crystal & symmetry & case & theory & result & expt. \\
\hline
Ru$_2$PtNi & C2/m & - & MACE-MPA-0 (machine-learned potential) & arithmetic mean of the Voigt and Reuss shear moduli 121.9 GPa; Young's modulus (Voigt–Reuss–Hill average) 316.0 GPa; Voigt-Reuss-Hill Poisson ratio ν$_{VRH}$ 0.296; longitudinal wave velocity of the polycrystalline aggregate 5.516 km/s; transverse acoustic velocity v$_T$ in polycrystalline form 2.968 km/s; Debye temperature from elastic wave velocities 412.5 K & - \\
ZrNbSi$_2$ & Pmc2$_1$ & - & PET-OMat-S (machine-learned potential) & arithmetic mean of the Voigt and Reuss shear moduli 95.05 GPa; Young's modulus (Voigt–Reuss–Hill average) 237.3 GPa; Voigt-Reuss-Hill Poisson ratio ν$_{VRH}$ 0.248; longitudinal wave velocity of the polycrystalline aggregate 6.874 km/s; transverse acoustic velocity v$_T$ in polycrystalline form 3.978 km/s; Debye temperature from elastic wave velocities 515.2 K & - \\
TiGa3N4 & Pm-3m & - & SevenNet-0 (machine-learned potential) & arithmetic mean of the Voigt and Reuss shear moduli 110.1 GPa; Young's modulus (Voigt–Reuss–Hill average) 282.4 GPa; elastic tensor component C$_{11}$ 342.3 GPa; elastic tensor component C$_{12}$ 154.1 GPa; elastic tensor component C$_{44}$ 122.2 GPa; Voigt-Reuss-Hill Poisson ratio ν$_{VRH}$ 0.283 & - \\
TiTaNbN$_3$ & I4mm & - & SevenNet-l3i5 (machine-learned potential) & arithmetic mean of the Voigt and Reuss shear moduli 78.87 GPa; Young's modulus (Voigt–Reuss–Hill average) 218.0 GPa; elastic tensor component C$_{11}$ 410.3 GPa; elastic tensor component C$_{12}$ 316.6 GPa; elastic tensor component C$_{13}$ 215.1 GPa; elastic tensor component C$_{33}$ 461.1 GPa & - \\
CsAgO & Cmcm & - & MACE-MPA-0 (machine-learned potential) & arithmetic mean of the Voigt and Reuss shear moduli 7.44 GPa; Young's modulus (Voigt–Reuss–Hill average) 20.13 GPa; Voigt-Reuss-Hill Poisson ratio ν$_{VRH}$ 0.353; longitudinal wave velocity of the polycrystalline aggregate 2.658 km/s; transverse acoustic velocity v$_T$ in polycrystalline form 1.268 km/s; Debye temperature from elastic wave velocities 135.6 K & - \\
2H-WSe$_2$ & P6$_3$/mmc & - & GFN1-xTB (tight binding) & arithmetic mean of the Voigt and Reuss shear moduli 40.09 GPa; Young's modulus (Voigt–Reuss–Hill average) 96.76 GPa; elastic tensor component C$_{11}$ 183.3 GPa; elastic tensor component C$_{12}$ 24.11 GPa; elastic tensor component C$_{13}$ 11.90 GPa & WSe2 (P63/mmc): Young's modulus 258.6 GPa (monolayer) \\
Sr$_2$Ta$_2$Ir$_4$Ga & C2/m & - & PET-MAD-S 1.6 (machine-learned potential) & arithmetic mean of the Voigt and Reuss shear moduli 39.21 GPa; Young's modulus (Voigt–Reuss–Hill average) 105.1 GPa & - \\
B$_3$P$_2$Sb & Imm2 & - & revPBE+D3(BJ) & arithmetic mean of the Voigt and Reuss shear moduli 141.6 GPa; Young's modulus (Voigt–Reuss–Hill average) 322.6 GPa; Voigt-Reuss-Hill Poisson ratio ν$_{VRH}$ 0.139; Vickers hardness predicted by an empirical model 21.38 GPa; longitudinal wave velocity of the polycrystalline aggregate 8.561 km/s & - \\
In$_6$AlN$_5$As$_2$ & R3m & - & PET-OMat-S (machine-learned potential) & arithmetic mean of the Voigt and Reuss shear moduli 27.21 GPa; Young's modulus (Voigt–Reuss–Hill average) 73.98 GPa; elastic tensor component C$_{11}$ 118.7 GPa; elastic tensor component C$_{12}$ 64.13 GPa; elastic tensor component C$_{13}$ 67.76 GPa; elastic tensor component C$_{33}$ 163.9 GPa & - \\
Mo$_2$CoNiSi$_8$ & P2/m & - & PET-OMat-S (machine-learned potential) & arithmetic mean of the Voigt and Reuss shear moduli 69.34 GPa; Young's modulus (Voigt–Reuss–Hill average) 181.2 GPa; Voigt-Reuss-Hill Poisson ratio ν$_{VRH}$ 0.307; longitudinal wave velocity of the polycrystalline aggregate 6.966 km/s; transverse acoustic velocity v$_T$ in polycrystalline form 3.678 km/s; Debye temperature from elastic wave velocities 502.9 K & - \\
wurtzite CuBr & - & - & GFN1-xTB (tight binding) & arithmetic mean of the Voigt and Reuss shear moduli 11.63 GPa; Young's modulus (Voigt–Reuss–Hill average) 32.36 GPa; elastic tensor component C$_{11}$ 65.70 GPa; elastic tensor component C$_{12}$ 42.80 GPa; elastic tensor component C$_{13}$ 39.19 GPa & - \\
ordered CuCl$_{0.5}$Br$_{0.5}$ & P3m1 & - & SevenNet-l3i5 (machine-learned potential) & arithmetic mean of the Voigt and Reuss shear moduli 9.94 GPa; Young's modulus (Voigt–Reuss–Hill average) 27.85 GPa; elastic tensor component C$_{11}$ 59.54 GPa; elastic tensor component C$_{12}$ 42.19 GPa; elastic tensor component C$_{13}$ 37.34 GPa; elastic tensor component C$_{33}$ 71.10 GPa & - \\
GaAl2N2As & P3m1 & - & PET-OMat-S (machine-learned potential) & arithmetic mean of the Voigt and Reuss shear moduli 60.97 GPa; Young's modulus (Voigt–Reuss–Hill average) 155.4 GPa; elastic tensor component C$_{11}$ 185.4 GPa; elastic tensor component C$_{12}$ 72.79 GPa; elastic tensor component C$_{13}$ 65.95 GPa; elastic tensor component C$_{33}$ 262.6 GPa & - \\
ZrWHfC$_3$ & P3m1 & - & PET-OMAD-S (machine-learned potential) & arithmetic mean of the Voigt and Reuss shear moduli 173.6 GPa; Young's modulus (Voigt–Reuss–Hill average) 427.9 GPa; elastic tensor component C$_{11}$ 488.3 GPa; elastic tensor component C$_{12}$ 144.3 GPa; elastic tensor component C$_{13}$ 169.8 GPa; elastic tensor component C$_{33}$ 450.9 GPa & ZrWHfC3 (alloy, Fm-3m): Young's modulus 443 GPa (ultrasonic) \\
RuPdPtNi & Pmmm & - & SevenNet-0 (machine-learned potential) & arithmetic mean of the Voigt and Reuss shear moduli 69.89 GPa; Young's modulus (Voigt–Reuss–Hill average) 189.8 GPa; Voigt-Reuss-Hill Poisson ratio ν$_{VRH}$ 0.358; longitudinal wave velocity of the polycrystalline aggregate 4.810 km/s; transverse acoustic velocity v$_T$ in polycrystalline form 2.261 km/s; Debye temperature from elastic wave velocities 314.3 K & - \\
CsBaI$_3$ & Pm$\bar{3}$m & - & GGA-PBEsol & arithmetic mean of the Voigt and Reuss shear moduli 4.67 GPa; Young's modulus (Voigt–Reuss–Hill average) 12.50 GPa; elastic tensor component C$_{11}$ 33.21 GPa; elastic tensor component C$_{12}$ 2.71 GPa; elastic tensor component C$_{44}$ 1.50 GPa & - \\
Sc$_5$GaN$_6$ & C2/m & - & PET-MAD-S 1.6+D3(BJ) (machine-learned potential) & arithmetic mean of the Voigt and Reuss shear moduli 152.3 GPa; Young's modulus (Voigt–Reuss–Hill average) 367.5 GPa & - \\
RuMnCoSi & F$\bar{4}$3m & - & MACE-MPA-0 (machine-learned potential) & arithmetic mean of the Voigt and Reuss shear moduli 103.5 GPa; Young's modulus (Voigt–Reuss–Hill average) 266.7 GPa; elastic tensor component C$_{11}$ 312.0 GPa; elastic tensor component C$_{12}$ 159.8 GPa; elastic tensor component C$_{44}$ 127.2 GPa; Voigt-Reuss-Hill Poisson ratio ν$_{VRH}$ 0.289 & - \\
PtFe5 & Cmmm & - & EAM (force field) & arithmetic mean of the Voigt and Reuss shear moduli 88.61 GPa; Young's modulus (Voigt–Reuss–Hill average) 233.4 GPa & - \\
ordered InSb$_{0.25}$P$_{0.75}$ & P$\bar{4}$3m & - & GGA-PBE & arithmetic mean of the Voigt and Reuss shear moduli 26.45 GPa; Young's modulus (Voigt–Reuss–Hill average) 67.76 GPa; elastic tensor component C$_{11}$ 75.36 GPa; elastic tensor component C$_{12}$ 39.70 GPa; elastic tensor component C$_{44}$ 34.45 GPa; Voigt-Reuss-Hill Poisson ratio ν$_{VRH}$ 0.281 & - \\
YScAlN$_3$ & P3m1 & fixed YScGaN$_3$ cell & PET-MAD-S 1.6 (machine-learned potential) & arithmetic mean of the Voigt and Reuss shear moduli 100.5 GPa; Young's modulus (Voigt–Reuss–Hill average) 251.1 GPa; elastic tensor component C$_{11}$ 315.5 GPa; elastic tensor component C$_{12}$ 109.1 GPa; elastic tensor component C$_{13}$ 66.41 GPa; elastic tensor component C$_{33}$ 389.6 GPa & - \\
NaNbO$_3$ & Amm2 & - & GGA-PBEsol & arithmetic mean of the Voigt and Reuss shear moduli 45.65 GPa; Young's modulus (Voigt–Reuss–Hill average) 124.7 GPa; Voigt-Reuss-Hill Poisson ratio ν$_{VRH}$ 0.366; longitudinal wave velocity of the polycrystalline aggregate 6.994 km/s; transverse acoustic velocity v$_T$ in polycrystalline form 3.219 km/s & - \\
LaYO3 & P3m1 & - & GGA-PBE & arithmetic mean of the Voigt and Reuss shear moduli 30.76 GPa; Young's modulus (Voigt–Reuss–Hill average) 85.05 GPa; elastic tensor component C$_{11}$ 206.1 GPa; elastic tensor component C$_{12}$ 131.1 GPa; elastic tensor component C$_{13}$ 78.98 GPa & - \\
ordered Mg$_{0.5}$Hg$_{0.5}$S$_{0.75}$Se$_{0.25}$ & P3m1 & - & SevenNet-l3i5 (machine-learned potential) & arithmetic mean of the Voigt and Reuss shear moduli 15.82 GPa; Young's modulus (Voigt–Reuss–Hill average) 42.77 GPa; elastic tensor component C$_{11}$ 71.81 GPa; elastic tensor component C$_{12}$ 41.31 GPa; elastic tensor component C$_{13}$ 32.85 GPa; elastic tensor component C$_{33}$ 75.67 GPa & - \\
B1 InN & - & - & GFN1-xTB (tight binding) & arithmetic mean of the Voigt and Reuss shear moduli 71.63 GPa; Young's modulus (Voigt–Reuss–Hill average) 179.8 GPa; elastic tensor component C$_{11}$ 284.6 GPa; elastic tensor component C$_{12}$ 41.30 GPa; elastic tensor component C$_{44}$ 49.50 GPa; Voigt-Reuss-Hill Poisson ratio ν$_{VRH}$ 0.255 & - \\
cubic perovskite LaAlO$_3$ & - & - & r²SCAN & arithmetic mean of the Voigt and Reuss shear moduli 143.9 GPa; Young's modulus (Voigt–Reuss–Hill average) 352.2 GPa; elastic tensor component C$_{11}$ 362.5 GPa; elastic tensor component C$_{12}$ 137.1 GPa; elastic tensor component C$_{44}$ 169.6 GPa & - \\
BaZrInSi$_2$ & Cmmm & - & PET-OMat-S (machine-learned potential) & arithmetic mean of the Voigt and Reuss shear moduli 16.18 GPa; Young's modulus (Voigt–Reuss–Hill average) 44.02 GPa; Voigt-Reuss-Hill Poisson ratio ν$_{VRH}$ 0.361; longitudinal wave velocity of the polycrystalline aggregate 3.723 km/s; transverse acoustic velocity v$_T$ in polycrystalline form 1.738 km/s; Debye temperature from elastic wave velocities 199.8 K & - \\
AuPd$_3$In$_4$ & P3m1 & - & MACE-MPA-0 (machine-learned potential) & arithmetic mean of the Voigt and Reuss shear moduli 6.31 GPa; Young's modulus (Voigt–Reuss–Hill average) 18.30 GPa; elastic tensor component C$_{11}$ 57.20 GPa; elastic tensor component C$_{12}$ 52.61 GPa; elastic tensor component C$_{13}$ 66.70 GPa; elastic tensor component C$_{33}$ 134.9 GPa & - \\
Cd2ZnS3 & P3m1 & - & Stillinger-Weber (force field) & arithmetic mean of the Voigt and Reuss shear moduli 40.08 GPa; Young's modulus (Voigt–Reuss–Hill average) 101.7 GPa; elastic tensor component C$_{11}$ 133.4 GPa; elastic tensor component C$_{12}$ 45.29 GPa; elastic tensor component C$_{13}$ 42.70 GPa; elastic tensor component C$_{33}$ 133.3 GPa & - \\
InP & P-6m2 & - & PET-OMAD-S (machine-learned potential) & arithmetic mean of the Voigt and Reuss shear moduli 22.96 GPa; Young's modulus (Voigt–Reuss–Hill average) 62.11 GPa; energy relative to wurtzite 337.3 meV per atom & InP (F-43m): shear modulus 34.3 GPa (isotropic average of measured elastic constants), Young's modulus 89 GPa \\
CoRuGeSi & P4mm & - & PET-OMat-S (machine-learned potential) & arithmetic mean of the Voigt and Reuss shear moduli 52.85 GPa; Young's modulus (Voigt–Reuss–Hill average) 144.4 GPa; Voigt-Reuss-Hill Poisson ratio ν$_{VRH}$ 0.366; longitudinal wave velocity of the polycrystalline aggregate 5.512 km/s; transverse acoustic velocity v$_T$ in polycrystalline form 2.533 km/s; Debye temperature from elastic wave velocities 360.1 K & - \\
Sn2PbSi5 & Cmm2 & - & GFN1-xTB (tight binding) & arithmetic mean of the Voigt and Reuss shear moduli 20.94 GPa; Young's modulus (Voigt–Reuss–Hill average) 57.06 GPa; Voigt-Reuss-Hill Poisson ratio ν$_{VRH}$ 0.362; longitudinal wave velocity of the polycrystalline aggregate 4.528 km/s; transverse acoustic velocity v$_T$ in polycrystalline form 2.103 km/s; Debye temperature from elastic wave velocities 239.1 K & - \\